{"formula": "In3GaPAs3", "sg": "Pm", "case": "neutral Ga-on-As antisite (site 3 of 3), 32-atom cell, from the pure elements", "xc": "SevenNet-0 (machine-learned potential)", "E_form [eV]": 1.09}
{"formula": "fcc Ti", "xc": "GGA-PBEsol", "volume per atom [Å^3/atom]": 16.6, "measured": "Ti (P63/mmc): volume 17.66 Å³/atom (diffraction)"}
{"formula": "Ti2Ba2S5O", "sg": "I4/mmm", "xc": "GGA-PBEsol", "enthalpy of formation [eV per atom]": -1.94}
{"formula": "HfGeO4", "sg": "I41/a", "xc": "GGA-PBE", "a [Å]": 4.910, "c-axis length [Å]": 10.62, "volumetric mass density [g/cm³]": 8.176, "mean distance to the closest neighbouring atom [Å]": 1.862, "min. internuclear distance [Å]": 1.805, "measured": "a = 4.862, c = 10.497 Å (diffraction)"}
{"formula": "Al2Se3", "sg": "R3", "case": "neutral Al-site vacancy (V_Al) (3-fold site), simulation box of 30 atoms", "xc": "DFT-LDA", "remark": "doubtful", "net magnetic moment of the simulation cell (spin only) [Bohr magnetons]": 0.000, "max. atomic spin moment m_s [Bohr magnetons]": 0.000}
{"formula": "SnZnBeGeP4(100) surface", "sg": "I-4", "case": "10.8-Å-thick slab", "xc": "r2SCAN meta-GGA", "electron affinity χ [eV]": 4.90}
{"formula": "orthorhombic perovskite ScLaO3(100) surface", "case": "11.5-Å-thick slab", "xc": "GGA-PBE", "remark": "doubtful: it includes the strain energy of another functional's geometry", "surface energy σ [J/m2]": 1.11}
{"formula": "Sn2GeSi", "sg": "P3m1", "case": "P substituting for Si (next to 4 Sn), 1 in 8", "xc": "SevenNet-l3i5 (machine-learned potential)", "energy of substitution [eV]": 0.07}
{"formula": "AlGa2As3(010) surface", "sg": "Imm2", "case": "12.1-Å-thick slab", "xc": "GGA-PBEsol", "IP [eV]": 5.12}
{"formula": "FeCrSb2(10-10) surface", "sg": "P-3m1", "case": "3.4-Å-thick slab", "xc": "GGA-PBEsol", "surface energy σ [J/m2]": 1.25}
{"formula": "ordered In0.4Al0.6As(100) surface", "sg": "I-4m2", "case": "4.1-Å-thick slab", "xc": "GGA-PBEsol", "mean distance to the closest neighbouring atom [Å]": 2.450, "film thickness (nucleus to nucleus) [Å]": 3.020, "min. internuclear distance [Å]": 2.391}
{"formula": "tetragonal LaC2", "sg": "I4/mmm", "case": "(110) surface, 11.2 Å film", "xc": "GGA-PBE", "DOS near E_F (about ±0.2 eV) [states/eV per atom]": 0.376}